Relaxed structures from a DFT study of Re on Zr's site in Pb2ZrTiO6 (R3m)

They can include metastable forms and reference structures, such as a clean host or a free molecule. Learned potentials proposed many of the starting structures, and made any amorphous part.

A periodic cell (36 O, 12 Pb, 1 Re, 6 Ti and 5 Zr atoms, charge +3), relaxed in DD-RSH-CAM with forces of up to 0.11 eV/Å left:
60
Lattice="5.7339 -6.621 -4.7477 -2.867 8.2762 -4.7477 5.7339 6.621 4.7477" pbc="T T T"
O 4.426 2.537 -7.903
Ti 2.755 1.59 -6.163
O 4.3 0.852 -5.357
O 4.316 5.806 -5.351
O 5.761 -1.685 -5.328
O 2.89 3.285 -5.337
O 1.426 5.837 -5.317
O 7.143 5.81 -5.312
Pb 5.699 3.286 -4.763
Pb 8.523 8.232 -4.776
Pb 2.892 -1.649 -4.713
Pb 0.02 3.326 -4.694
Zr 2.872 4.978 -3.862
Zr 8.594 4.974 -3.86
Zr 5.751 0.009 -3.848
O 1.305 9.163 -3.139
O 4.22 -0.865 -2.872
O 7.261 -0.939 -2.877
O 5.727 1.759 -2.87
O 1.354 4.089 -2.873
O 4.386 4.112 -2.865
O 8.611 6.75 -2.877
O 2.865 6.76 -2.879
O 7.302 9.067 -2.854
O 7.083 4.096 -2.812
O 4.156 9.092 -2.848
Pb 2.883 1.68 -2.506
Pb 5.696 -3.262 -2.386
Pb 8.611 1.819 -2.388
Pb 5.734 6.465 -2.407
Pb 0 6.571 -2.376
Ti 2.871 -1.655 -1.483
Ti -0.016 3.301 -1.482
Ti 5.766 3.31 -1.492
Ti 8.604 -1.533 -1.427
Ti 2.979 8.226 -1.419
O 2.861 0.113 -0.584
O 1.529 2.43 -0.57
O 4.194 2.406 -0.573
O 5.693 4.929 -0.562
O 1.457 7.44 -0.606
O 2.837 9.909 -0.567
O 8.584 0.002 -0.501
O 7.135 2.484 -0.543
O 10.058 2.491 -0.533
O 4.28 7.411 -0.51
O 7.169 7.414 -0.509
O 4.32 12.437 -0.537
Pb 2.838 5.057 -0.055
Pb 5.83 -0.028 -0.041
Re 2.872 1.653 0.699
Zr 8.61 1.663 0.97
Zr 5.717 6.584 0.967
O 2.859 3.159 1.609
O 8.604 3.418 1.936
O 4.189 5.656 1.902
O 7.234 5.712 1.914
O 5.726 8.353 1.91
O 4.362 10.678 1.916
Pb 5.803 3.333 2.375

A periodic cell (36 O, 12 Pb, 1 Re, 6 Ti and 5 Zr atoms, charge +2, net moment 1 μB), relaxed in DD-RSH-CAM with forces of up to 0.17 eV/Å left:
60
Lattice="5.7339 -6.621 -4.7477 -2.867 8.2762 -4.7477 5.7339 6.621 4.7477" pbc="T T T"
O 4.276 2.605 -7.799
Pb 2.957 4.885 -7.162
Ti 2.819 1.594 -6.184
O 5.831 -1.668 -5.321
O 4.308 0.874 -5.336
O 2.846 3.321 -5.314
O 1.36 5.826 -5.275
O 7.077 5.805 -5.279
O 4.249 5.865 -5.34
Pb 5.886 3.237 -4.787
Pb -2.827 8.216 -4.764
Pb 0.186 3.317 -4.748
Zr 5.66 -0.026 -3.872
Zr 8.678 4.945 -3.878
Zr 2.949 4.951 -3.849
O 1.247 9.204 -3.128
O 7.25 -0.826 -2.904
O 5.825 1.763 -2.861
O 1.385 4.132 -2.886
O 7.114 4.16 -2.873
O 8.576 6.738 -2.873
O 2.806 6.78 -2.876
O 4.12 9.125 -2.864
O 4.198 -0.856 -2.819
O 4.439 4.157 -2.811
O 7.269 9.082 -2.836
Pb 2.69 1.524 -2.508
Pb 5.931 6.362 -2.472
Pb 8.375 1.625 -2.421
Pb 0.16 6.569 -2.413
Ti 2.904 -1.656 -1.474
Ti -0.105 3.308 -1.527
Ti 5.654 3.265 -1.456
Ti 8.635 -1.6 -1.448
Ti 3.016 8.213 -1.442
O 2.764 0.071 -0.553
O 7.162 2.501 -0.568
O 1.436 7.526 -0.629
O 2.798 9.937 -0.591
O 4.263 12.449 -0.569
O 8.517 0.001 -0.533
O 1.582 2.455 -0.549
O 4.275 2.526 -0.505
O 10.099 2.5 -0.503
O 5.819 4.964 -0.541
O 4.287 7.46 -0.485
O 7.212 7.465 -0.514
Pb 5.857 -0.1 -0.073
Pb 2.744 4.937 -0.025
Pb 8.458 4.891 0.004
Re 2.815 1.687 0.743
Zr 8.627 1.631 0.934
Zr 5.663 6.582 0.932
O 2.711 3.279 1.728
O 8.501 3.412 1.905
O 4.191 5.69 1.932
O 7.245 5.799 1.879
O 5.858 8.37 1.918
O 4.416 10.69 1.934
Pb 5.875 3.255 2.325

A periodic cell (36 O, 12 Pb, 1 Re, 6 Ti and 5 Zr atoms, charge +1, net moment 2 μB), relaxed in DD-RSH-CAM:
60
Lattice="5.7339 -6.621 -4.7477 -2.867 8.2762 -4.7477 5.7339 6.621 4.7477" pbc="T T T"
O 4.304 2.607 -7.802
Pb 3.019 4.883 -7.178
Ti 2.808 1.602 -6.189
O 4.311 0.886 -5.352
O 5.806 -1.641 -5.327
O 2.862 3.317 -5.327
O 1.371 5.819 -5.282
O 4.268 5.837 -5.331
O 7.1 5.807 -5.276
Pb 5.897 3.223 -4.821
Pb 2.896 8.225 -4.766
Pb 0.136 3.336 -4.722
Zr 5.649 -0.022 -3.873
Zr 8.684 4.94 -3.862
Zr 2.942 4.951 -3.862
O 1.357 9.218 -3.041
O 7.235 -0.797 -2.903
O 5.805 1.777 -2.874
O 1.387 4.123 -2.902
O 7.099 4.178 -2.867
O 8.591 6.746 -2.88
O 2.812 6.77 -2.873
O 4.136 9.122 -2.857
O 7.284 9.074 -2.856
O 4.189 -0.868 -2.843
O 4.43 4.161 -2.812
Pb 2.65 1.542 -2.484
Pb 5.906 6.344 -2.48
Pb 8.394 1.532 -2.406
Pb 0.142 6.614 -2.411
Pb 2.943 11.473 -2.429
Ti 2.9 -1.665 -1.468
Ti 8.641 -1.671 -1.477
Ti -0.068 3.304 -1.49
Ti 5.661 3.262 -1.48
Ti 2.99 8.221 -1.453
O 1.524 2.534 -0.568
O 7.139 2.485 -0.569
O 1.416 7.554 -0.625
O 2.813 9.945 -0.574
O 4.279 12.439 -0.563
O 2.823 0.039 -0.549
O 8.546 -0.004 -0.549
O 4.259 2.526 -0.519
O 10.093 2.507 -0.508
O 5.803 4.962 -0.549
O 4.274 7.475 -0.497
O 7.209 7.463 -0.527
Pb 2.73 4.869 -0.007
Pb 8.471 4.873 0.025
Pb 2.895 14.834 -0.013
Re 2.851 1.67 0.742
Zr 8.627 1.615 0.918
Zr 5.66 6.579 0.916
O 2.752 3.37 1.811
O 8.504 3.401 1.883
O 4.195 5.729 1.936
O 7.245 5.808 1.875
O 5.844 8.368 1.904
O 4.431 10.7 1.914

A periodic cell (36 O, 12 Pb, 1 Re, 6 Ti and 5 Zr atoms, net moment 3 μB), relaxed in DD-RSH-CAM with forces of up to 0.13 eV/Å left:
60
Lattice="5.7339 -6.621 -4.7477 -2.867 8.2762 -4.7477 5.7339 6.621 4.7477" pbc="T T T"
O 4.264 2.468 -7.711
Ti 2.859 1.64 -6.215
O 5.787 -1.701 -5.264
O 4.308 0.858 -5.33
O 2.873 3.306 -5.324
O 1.376 5.81 -5.268
O 4.302 5.786 -5.326
O 7.106 5.771 -5.321
Pb 5.871 3.328 -4.779
Pb 0.108 3.32 -4.718
Pb 2.816 8.303 -4.712
Zr 5.676 -0.007 -3.862
Zr 8.702 4.97 -3.874
Zr 2.917 4.966 -3.846
O 1.38 9.03 -2.957
O 7.239 -0.851 -2.89
O 5.804 1.765 -2.86
O 1.409 4.043 -2.89
O 7.12 4.151 -2.901
O 2.838 6.739 -2.868
O 8.557 6.729 -2.884
O 4.154 9.11 -2.862
O 7.26 9.078 -2.869
O 4.199 -0.867 -2.847
O 4.427 4.132 -2.832
Pb 2.583 1.557 -2.501
Pb 0.116 6.923 -2.47
Pb 5.953 -3.406 -2.444
Pb 8.465 1.654 -2.382
Pb 5.922 6.432 -2.449
Pb 2.868 11.532 -2.4
Ti 2.922 -1.672 -1.483
Ti 8.616 -1.627 -1.464
Ti 5.652 3.253 -1.494
Ti -0.057 3.356 -1.473
Ti 2.958 8.242 -1.461
O 2.836 0.008 -0.551
O 8.581 -0.011 -0.557
O 1.431 2.469 -0.569
O 7.171 2.493 -0.586
O 10.045 2.492 -0.558
O 5.808 4.963 -0.58
O 1.433 7.501 -0.589
O 7.211 7.47 -0.559
O 2.82 9.931 -0.583
O 4.282 12.425 -0.593
O 4.33 2.495 -0.484
O 4.279 7.471 -0.521
Pb 0.044 0.039 0.017
Pb 2.734 4.892 0.019
Pb 8.506 4.914 0.025
Re 2.855 1.663 0.719
Zr 8.606 1.646 0.918
Zr 5.653 6.567 0.885
O 2.738 3.335 1.797
O 8.523 3.419 1.871
O 4.198 5.681 1.897
O 7.245 5.805 1.853
O 5.83 8.334 1.86
O 4.416 10.671 1.89

A periodic cell (36 O, 12 Pb, 1 Re, 6 Ti and 5 Zr atoms, charge -1, net moment 2 μB), relaxed in DD-RSH-CAM with forces of up to 0.19 eV/Å left:
60
Lattice="5.7339 -6.621 -4.7477 -2.867 8.2762 -4.7477 5.7339 6.621 4.7477" pbc="T T T"
O 4.218 2.453 -7.666
Ti 2.905 1.678 -6.229
O 5.723 -1.71 -5.29
O 4.291 0.86 -5.348
O 2.829 3.284 -5.309
O 7.075 5.743 -5.295
O 1.445 5.762 -5.269
O 4.293 5.766 -5.317
Pb 5.813 3.364 -4.766
Pb 2.914 -1.682 -4.717
Pb 0.15 3.309 -4.722
Zr 5.758 0.03 -3.902
Zr 8.683 4.942 -3.865
Zr 2.894 4.999 -3.846
O 1.345 9.019 -2.954
O 7.224 -0.902 -2.892
O 4.229 -0.834 -2.935
O 5.713 1.752 -2.878
O 1.359 4.054 -2.873
O 4.372 4.078 -2.854
O 7.054 4.104 -2.868
O 2.779 6.744 -2.86
O 8.499 6.696 -2.873
O 7.202 9.013 -2.863
O 4.132 9.077 -2.873
Pb 0.17 6.918 -2.507
Pb 5.888 -3.263 -2.409
Pb 2.88 1.616 -2.395
Pb 8.64 1.693 -2.376
Pb 6.001 6.579 -2.447
Pb 2.918 11.576 -2.376
Ti 2.908 -1.697 -1.546
Ti 8.624 -1.653 -1.479
Ti 5.731 3.32 -1.51
Ti 0 3.36 -1.481
Ti 2.967 8.255 -1.463
O 8.583 -0.035 -0.583
O 7.135 2.452 -0.609
O 10.018 2.453 -0.584
O 5.752 4.947 -0.585
O 7.181 7.447 -0.571
O 1.419 7.467 -0.609
O 2.781 9.899 -0.568
O 2.796 0.117 -0.508
O 1.413 2.513 -0.526
O 4.269 2.491 -0.515
O 4.268 7.47 -0.526
O 4.162 12.389 -0.539
Pb 0.122 -0.007 -0.006
Pb 5.627 0.082 0.016
Pb 2.857 4.896 0.041
Re 2.82 1.692 0.755
Zr 8.609 1.615 0.885
Zr 5.738 6.599 0.886
O 2.761 3.375 1.848
O 8.532 3.357 1.825
O 4.218 5.687 1.883
O 7.235 5.731 1.862
O 5.765 8.328 1.87
O 4.368 10.628 1.903

A periodic cell (36 O, 12 Pb, 1 Re, 6 Ti and 5 Zr atoms, charge -2, net moment 1 μB), relaxed in DD-RSH-CAM with forces of up to 0.13 eV/Å left:
60
Lattice="5.7339 -6.621 -4.7477 -2.867 8.2762 -4.7477 5.7339 6.621 4.7477" pbc="T T T"
O 4.295 2.384 -7.625
Pb 2.953 4.933 -7.141
Ti 2.808 1.653 -6.237
O 5.686 -1.665 -5.314
O 4.281 0.825 -5.334
O 2.899 3.291 -5.344
O 4.34 5.742 -5.325
O 1.459 5.763 -5.347
O 7.184 5.751 -5.335
Pb 2.9 -1.67 -4.698
Pb 5.651 3.342 -4.747
Zr 5.761 -0.038 -3.889
Zr 2.771 4.988 -3.87
Zr 8.59 4.959 -3.876
O 4.205 -0.856 -2.896
O 7.235 -0.902 -2.857
O 5.625 1.711 -2.88
O 7.129 4.043 -2.921
O 4.305 4.064 -2.935
O 8.689 6.706 -2.88
O 4.271 9.009 -2.882
O 7.316 9.037 -2.888
O 1.361 4.031 -2.841
O 2.923 6.693 -2.838
O 1.574 9.083 -2.845
Pb -0.184 6.798 -2.453
Pb 3.029 1.705 -2.385
Pb 5.524 6.654 -2.389
Pb 2.724 11.507 -2.417
Pb 8.636 1.652 -2.348
Ti 5.755 3.337 -1.552
Ti 2.855 -1.659 -1.476
Ti 8.61 -1.694 -1.493
Ti 0.052 3.31 -1.48
Ti 2.779 8.281 -1.521
O 8.663 -0.073 -0.582
O 10.056 2.448 -0.597
O 5.664 5.011 -0.579
O 1.415 7.496 -0.561
O 4.307 7.499 -0.577
O 7.186 7.46 -0.567
O 2.936 9.932 -0.591
O 4.327 12.396 -0.587
O 2.889 -0.096 -0.513
O 7.223 2.33 -0.548
O 4.244 2.4 -0.487
O 1.382 2.506 -0.487
Pb 0.08 0.058 0.027
Pb 5.706 0.169 0.009
Pb 5.598 9.854 0.016
Pb 2.917 4.804 0.058
Re 2.861 1.616 0.763
Zr 8.616 1.654 0.874
Zr 5.741 6.589 0.888
O 8.655 3.39 1.845
O 4.385 10.693 1.849
O 2.913 3.377 1.88
O 4.227 5.708 1.867
O 7.254 5.72 1.863
O 5.706 8.35 1.87

A periodic cell (36 O, 12 Pb, 1 Re, 6 Ti and 5 Zr atoms, charge -3), relaxed in DD-RSH-CAM:
60
Lattice="5.7339 -6.621 -4.7477 -2.867 8.2762 -4.7477 5.7339 6.621 4.7477" pbc="T T T"
O 4.281 2.39 -7.623
Ti 2.871 1.661 -6.211
O 4.347 5.73 -5.364
O 7.127 5.722 -5.377
O 4.29 0.858 -5.301
O 2.945 3.267 -5.313
O 1.416 5.59 -5.308
O 5.548 -1.648 -5.219
O -0.015 7.83 -5.021
Pb 2.922 -1.686 -4.694
Pb 0.016 3.317 -4.702
Pb 5.723 3.323 -4.709
Zr 5.721 -0.013 -3.852
Zr 2.843 4.953 -3.881
Zr 8.612 5.015 -3.937
O 7.231 -0.943 -2.88
O 7.134 4.051 -2.933
O 4.435 4.172 -2.867
O 2.868 6.699 -2.908
O 8.636 6.705 -2.916
O 1.431 8.946 -2.871
O 4.174 9.095 -2.906
O 7.273 9.072 -2.889
O 4.195 -0.797 -2.759
O 5.692 1.752 -2.828
O 1.327 4.099 -2.849
Pb 6.138 -3.46 -2.537
Pb -0.018 6.994 -2.53
Pb 2.578 11.389 -2.483
Pb 8.635 1.885 -2.433
Pb 5.711 6.609 -2.369
Pb 2.871 1.498 -2.258
Ti 8.598 -1.587 -1.488
Ti 5.745 3.348 -1.489
Ti 2.844 8.228 -1.49
Ti 2.888 -1.83 -1.447
Ti -0.004 3.404 -1.449
O 8.608 -0.056 -0.571
O 7.233 2.526 -0.616
O 9.978 2.489 -0.612
O 5.843 5.059 -0.606
O 4.3 7.455 -0.601
O 7.179 7.485 -0.591
O 2.765 9.854 -0.618
O 4.307 12.173 -0.627
O 1.438 7.427 -0.54
O 1.279 2.699 -0.43
O 4.459 2.705 -0.442
Pb 0.217 0.141 0.014
Pb 5.495 0.086 0.011
Pb 2.88 4.829 0.027
Re 2.871 1.582 0.534
Zr 8.604 1.626 0.873
Zr 5.76 6.603 0.929
O 2.832 3.309 1.738
O 8.614 3.405 1.794
O 4.227 5.669 1.848
O 4.298 10.608 1.824
O 5.739 8.336 1.909
O 7.252 5.797 1.966

A periodic cell (36 O, 12 Pb, 6 Ti and 6 Zr atoms), relaxed in HSE06 with forces of up to 0.11 eV/Å left:
60
Lattice="5.7339 -6.621 -4.7477 -2.867 8.2762 -4.7477 5.7339 6.621 4.7477" pbc="T T T"
O 4.228 2.43 -7.621
Ti 2.853 1.655 -6.219
O 5.71 -1.663 -5.312
O 4.297 0.833 -5.316
O 2.88 3.302 -5.307
O 1.426 5.791 -5.312
O 4.31 5.78 -5.318
O 7.158 5.776 -5.319
Pb 5.74 -6.577 -4.738
Pb 2.874 -1.654 -4.749
Pb 5.725 3.34 -4.749
Pb 2.891 8.276 -4.74
Zr 5.741 0.01 -3.851
Zr 2.861 4.957 -3.856
Zr 8.593 4.996 -3.875
O 4.206 -0.855 -2.866
O 7.235 -0.904 -2.862
O 5.702 1.76 -2.868
O 1.329 4.104 -2.862
O 4.405 4.124 -2.867
O 7.116 4.05 -2.877
O 2.897 6.715 -2.881
O 8.608 6.721 -2.87
O 1.51 9.027 -2.87
O 4.217 9.065 -2.869
O 7.26 9.068 -2.867
Pb 5.798 -3.293 -2.408
Pb 2.867 1.577 -2.421
Pb 8.627 1.837 -2.434
Pb 5.683 6.606 -2.404
Pb -0.012 6.676 -2.399
Ti 2.882 -1.681 -1.486
Ti 8.6 -1.613 -1.475
Ti 0.025 3.325 -1.479
Ti 5.722 3.304 -1.48
Ti 2.863 8.283 -1.478
O 2.859 -0.008 -0.585
O 1.411 2.479 -0.56
O 4.316 2.483 -0.562
O 7.164 2.492 -0.572
O 10.034 2.48 -0.577
O 5.736 4.968 -0.576
O 1.441 7.435 -0.567
O 4.292 7.445 -0.569
O 7.181 7.456 -0.558
O 2.859 9.913 -0.576
O 4.316 12.392 -0.571
O 8.597 -0.032 -0.532
Pb 2.873 4.967 0.025
Pb 5.72 9.945 0.003
Zr 2.878 1.649 0.88
Zr 8.607 1.66 0.889
Zr 5.731 6.622 0.896
O 2.859 3.388 1.867
O 8.599 3.422 1.863
O 4.223 5.715 1.881
O 7.248 5.752 1.88
O 5.745 8.372 1.873
O 4.341 10.658 1.866
Pb 5.718 3.331 2.335

A periodic cell (36 O, 12 Pb, 6 Ti and 6 Zr atoms), relaxed in DD-RSH-CAM:
60
Lattice="5.7339 -6.621 -4.7477 -2.867 8.2762 -4.7477 5.7339 6.621 4.7477" pbc="T T T"
O 4.221 2.429 -7.628
Ti 2.857 1.658 -6.222
O 5.712 -1.664 -5.323
O 4.289 0.835 -5.326
O 2.869 3.301 -5.32
O 1.423 5.795 -5.323
O 4.309 5.782 -5.328
O 7.155 5.781 -5.329
Pb 5.731 -6.58 -4.718
Pb 2.887 -1.65 -4.726
Pb -0.012 3.316 -4.725
Pb 5.729 3.344 -4.727
Pb 2.882 8.276 -4.721
Zr 2.86 4.96 -3.851
Zr 8.594 4.996 -3.872
Zr 5.746 0.011 -3.847
O 4.208 -0.857 -2.878
O 7.237 -0.905 -2.868
O 5.706 1.761 -2.873
O 1.323 4.099 -2.871
O 4.396 4.112 -2.877
O 7.106 4.059 -2.885
O 2.882 6.715 -2.886
O 8.599 6.722 -2.879
O 1.506 9.029 -2.879
O 4.21 9.062 -2.878
O 7.254 9.066 -2.878
Pb 5.791 -3.289 -2.384
Pb 2.878 1.585 -2.393
Pb 8.636 1.831 -2.408
Pb 5.702 6.611 -2.378
Pb 0 6.677 -2.375
Ti 2.876 -1.683 -1.488
Ti 8.599 -1.611 -1.477
Ti 0.026 3.327 -1.482
Ti 5.723 3.306 -1.483
Ti 2.865 8.281 -1.48
O 2.862 -0.011 -0.595
O 1.409 2.481 -0.573
O 4.316 2.482 -0.575
O 7.161 2.498 -0.582
O 10.033 2.486 -0.584
O 5.725 4.967 -0.586
O 1.436 7.44 -0.577
O 4.286 7.45 -0.578
O 7.175 7.457 -0.572
O 2.854 9.913 -0.588
O 4.314 12.397 -0.578
O 8.598 -0.031 -0.544
Pb 2.878 4.961 0.043
Zr 2.874 1.649 0.881
Zr 8.602 1.661 0.892
Zr 5.734 6.62 0.902
O 2.861 3.388 1.858
O 8.6 3.422 1.861
O 4.219 5.717 1.874
O 7.25 5.75 1.872
O 5.736 8.372 1.865
O 4.337 10.658 1.862
Pb 5.71 3.325 2.36

A periodic cell (36 O, 12 Pb, 1 Re, 6 Ti and 5 Zr atoms, charge -1, net moment 2 μB), relaxed in HSE06 with forces of up to 0.12 eV/Å left:
60
Lattice="5.7339 -6.621 -4.7477 -2.867 8.2762 -4.7477 5.7339 6.621 4.7477" pbc="T T T"
O 4.228 2.459 -7.658
Ti 2.903 1.681 -6.231
O 5.717 -1.707 -5.282
O 4.288 0.854 -5.34
O 2.832 3.288 -5.297
O 7.079 5.742 -5.282
O 1.434 5.769 -5.264
O 4.289 5.763 -5.312
Pb 5.807 3.362 -4.78
Pb 2.915 -1.678 -4.732
Pb 0.137 3.313 -4.74
Zr 5.756 0.028 -3.905
Zr 8.677 4.945 -3.873
Zr 2.891 4.992 -3.851
O 7.226 -0.901 -2.885
O 4.224 -0.826 -2.919
O 5.71 1.752 -2.869
O 1.36 4.053 -2.866
O 7.057 4.105 -2.861
O 2.785 6.74 -2.859
O 8.498 6.699 -2.865
O 1.35 9.024 -2.948
O 7.206 9.02 -2.855
O 4.133 9.084 -2.876
O 4.366 4.073 -2.846
Pb 5.997 6.574 -2.471
Pb 0.161 6.912 -2.534
Pb 5.882 -3.268 -2.434
Pb 2.879 1.608 -2.425
Pb 8.638 1.692 -2.398
Ti 2.91 -1.684 -1.539
Ti 8.622 -1.663 -1.483
Ti 5.725 3.313 -1.5
Ti 0.005 3.353 -1.478
Ti 2.958 8.259 -1.47
O 8.58 -0.042 -0.574
O 10.016 2.45 -0.577
O 7.14 2.45 -0.598
O 5.751 4.953 -0.577
O 1.417 7.458 -0.604
O 7.18 7.452 -0.561
O 2.778 9.906 -0.566
O 2.796 0.102 -0.498
O 1.414 2.511 -0.509
O 4.278 2.492 -0.494
O 4.264 7.474 -0.522
O 4.173 12.402 -0.537
Pb 0.12 -0.013 -0.027
Pb 5.64 0.071 -0.006
Pb 2.859 4.898 0.023
Re 2.824 1.686 0.749
Zr 8.612 1.621 0.878
Zr 5.74 6.6 0.88
O 8.534 3.367 1.838
O 2.767 3.362 1.856
O 4.223 5.689 1.885
O 7.239 5.743 1.876
O 5.771 8.33 1.879
O 4.361 10.626 1.907
Pb 5.797 3.299 2.349

A periodic cell (36 O, 12 Pb, 1 Re, 6 Ti and 5 Zr atoms, charge +2, net moment 1 μB), relaxed in HSE06 with forces of up to 0.11 eV/Å left:
60
Lattice="5.7339 -6.621 -4.7477 -2.867 8.2762 -4.7477 5.7339 6.621 4.7477" pbc="T T T"
O 4.384 2.428 -7.755
Ti 2.793 1.622 -6.181
O 4.324 5.749 -5.355
O 7.119 5.744 -5.353
O 5.703 -1.681 -5.3
O 4.266 0.801 -5.317
O 2.884 3.29 -5.327
O 1.419 5.853 -5.311
Pb 5.718 -6.544 -4.766
Pb 2.957 -1.572 -4.786
Pb 5.724 3.355 -4.781
Pb -0.004 3.33 -4.693
Zr 5.78 0.017 -3.85
Zr 2.863 4.992 -3.873
Zr 8.578 5.03 -3.888
O 1.351 9.061 -3.007
O 7.253 -0.98 -2.871
O 4.203 -0.836 -2.867
O 5.678 1.75 -2.86
O 1.334 4.096 -2.855
O 4.353 4.101 -2.856
O 2.866 6.749 -2.882
O 8.566 6.748 -2.864
O 4.174 9.095 -2.855
O 7.287 9.092 -2.864
O 7.08 4.082 -2.846
Pb 3.028 1.716 -2.503
Pb 8.683 1.949 -2.461
Pb 5.764 -3.271 -2.409
Pb 5.729 6.549 -2.414
Pb 0.011 6.66 -2.409
Ti 2.869 -1.723 -1.544
Ti 5.758 3.317 -1.458
Ti 2.938 8.263 -1.453
Ti 8.593 -1.52 -1.442
Ti 0.056 3.303 -1.444
O 5.692 4.965 -0.568
O 1.44 7.415 -0.583
O 2.822 9.907 -0.575
O 8.582 -0.032 -0.472
O 2.858 0.17 -0.529
O 1.404 2.439 -0.51
O 4.291 2.427 -0.54
O 7.149 2.5 -0.539
O 10.02 2.487 -0.543
O 4.265 7.434 -0.53
O 7.164 7.442 -0.526
O 4.313 12.444 -0.545
Pb 2.885 5.041 -0.073
Pb 5.777 0.056 -0.03
Re 2.872 1.587 0.755
Zr 8.611 1.683 0.922
Zr 5.735 6.599 0.952
O 2.855 3.143 1.607
O 8.605 3.432 1.938
O 4.201 5.632 1.883
O 7.229 5.725 1.919
O 5.677 8.359 1.901
O 4.298 10.665 1.883
Pb 5.738 3.354 2.323

A periodic cell (36 O, 12 Pb, 1 Re, 6 Ti and 5 Zr atoms, charge -1, net moment 2 μB), relaxed in DD-RSH-CAM with forces of up to 0.24 eV/Å left:
60
Lattice="5.7339 -6.621 -4.7477 -2.867 8.2762 -4.7477 5.7339 6.621 4.7477" pbc="T T T"
O 4.166 2.449 -7.586
Ti 2.948 1.703 -6.259
O 5.719 -1.707 -5.276
O 4.259 0.838 -5.306
O 2.791 3.289 -5.278
O 1.371 5.788 -5.264
O 4.286 5.777 -5.303
O 7.109 5.751 -5.333
Pb 0.177 3.28 -4.753
Pb 5.87 3.342 -4.784
Pb 2.885 -1.655 -4.7
Zr 5.729 0.013 -3.883
Zr 8.694 4.949 -3.879
Zr 2.909 4.987 -3.866
O 1.353 8.996 -2.966
O 4.201 -0.875 -2.866
O 7.21 -0.896 -2.879
O 5.703 1.743 -2.872
O 1.373 4.038 -2.865
O 7.077 4.102 -2.916
O 2.767 6.733 -2.857
O 8.507 6.69 -2.885
O 7.197 9.023 -2.876
O 4.133 9.085 -2.882
O 4.338 4.048 -2.843
Pb 5.987 -3.282 -2.466
Pb 0.182 6.898 -2.508
Pb 2.899 1.745 -2.4
Pb 8.649 1.692 -2.376
Pb 6.003 6.579 -2.432
Ti 8.633 -1.654 -1.497
Ti 2.901 -1.648 -1.478
Ti 5.714 3.299 -1.493
Ti 0.001 3.361 -1.489
Ti 2.952 8.251 -1.471
O 8.599 -0.034 -0.584
O 10.022 2.448 -0.58
O 7.151 2.462 -0.604
O 5.766 4.966 -0.6
O 1.396 7.489 -0.588
O 7.146 7.455 -0.58
O 2.773 9.918 -0.598
O 4.25 12.382 -0.596
O 2.816 -0.078 -0.524
O 1.39 2.496 -0.526
O 4.323 2.514 -0.522
O 4.25 7.48 -0.528
Pb 0.045 0.048 0.023
Pb 5.664 0.068 0.027
Pb 2.871 4.886 0.059
Re 2.82 1.647 0.727
Zr 8.602 1.653 0.886
Zr 5.758 6.609 0.879
O 2.714 3.391 1.848
O 8.532 3.388 1.857
O 4.215 5.698 1.87
O 7.233 5.725 1.87
O 5.757 8.338 1.873
O 4.366 10.641 1.898
Pb 5.765 3.298 2.34

A periodic cell (36 O, 12 Pb, 1 Re, 6 Ti and 5 Zr atoms, charge +3), relaxed in HSE06 with forces of up to 0.14 eV/Å left:
60
Lattice="5.7339 -6.621 -4.7477 -2.867 8.2762 -4.7477 5.7339 6.621 4.7477" pbc="T T T"
O 4.412 2.53 -7.832
Ti 2.771 1.596 -6.184
O 5.744 -1.682 -5.317
O 4.305 0.847 -5.344
O 2.885 3.29 -5.327
O 1.428 5.828 -5.305
O 4.313 5.788 -5.343
O 7.145 5.806 -5.309
Pb 5.703 3.288 -4.792
Pb 2.891 -1.643 -4.745
Pb 0.026 3.326 -4.723
Zr 5.746 0.008 -3.866
Zr 2.877 4.973 -3.876
Zr 8.592 4.971 -3.88
O 1.317 9.155 -3.074
O 7.254 -0.951 -2.886
O 4.213 -0.852 -2.854
O 5.725 1.756 -2.855
O 1.361 4.08 -2.856
O 2.861 6.761 -2.886
O 8.622 6.751 -2.883
O 4.155 9.102 -2.856
O 7.303 9.07 -2.863
O 4.38 4.102 -2.845
O 7.085 4.1 -2.807
Pb 2.89 1.687 -2.504
Pb 5.691 -3.261 -2.422
Pb 8.605 1.799 -2.419
Pb 5.737 6.484 -2.434
Pb 0 6.559 -2.415
Ti 2.875 -1.654 -1.484
Ti -0.022 3.3 -1.49
Ti 5.769 3.317 -1.494
Ti 8.598 -1.555 -1.449
Ti 2.963 8.234 -1.442
O 5.7 4.942 -0.55
O 1.448 7.438 -0.598
O 2.828 9.916 -0.563
O 8.573 -0.003 -0.511
O 2.859 0.112 -0.536
O 1.522 2.433 -0.521
O 4.206 2.414 -0.523
O 7.145 2.486 -0.534
O 10.048 2.483 -0.533
O 4.28 7.421 -0.513
O 7.172 7.414 -0.512
O 4.32 12.431 -0.532
Pb 5.823 -0.02 -0.07
Pb 11.4 -0.042 -0.059
Pb 2.84 5.044 -0.087
Re 2.869 1.655 0.739
Zr 8.61 1.668 0.945
Zr 5.72 6.584 0.949
O 2.861 3.175 1.678
O 8.611 3.42 1.937
O 4.193 5.652 1.89
O 7.235 5.72 1.928
O 5.737 8.35 1.92
O 4.361 10.675 1.917
Pb 5.805 3.342 2.338
